formula & symmetry & system & lab value & method & volume per atom [Å³/atom] \\
\hline
GeSi3 & P-4m2 & - & - & DFT-PBE & 21.3 \\
Mo2AsB & #187 & - & - & PET-OMAD-S (machine-learned potential) & 13.3 \\
ordered Si0.5Sn0.5 & #187 & +2.25% equibiaxial strain in (0001) & - & DFT-PBEsol & 27.8 \\
V3S2 & #155 & - & - & DFT-PBEsol & 13.8 \\
α-B & #166 & -0.8% equibiaxial strain in (10-10) & unstrained B (R-3m): volume 7.32 Å³/atom (diffraction) & PET-OMAD-S (machine-learned potential) & 7.1 \\
ordered Cd0.5Zn0.5Se0.5Te0.5 & #156 & - & - & Stillinger-Weber (force field) & 27.8 \\
D022 Al3Nb & - & 10 GPa & - & DFT-PBEsol & 14.7 \\
W2TaTi & #123 & - & - & DFT-r2SCAN & 16.4 \\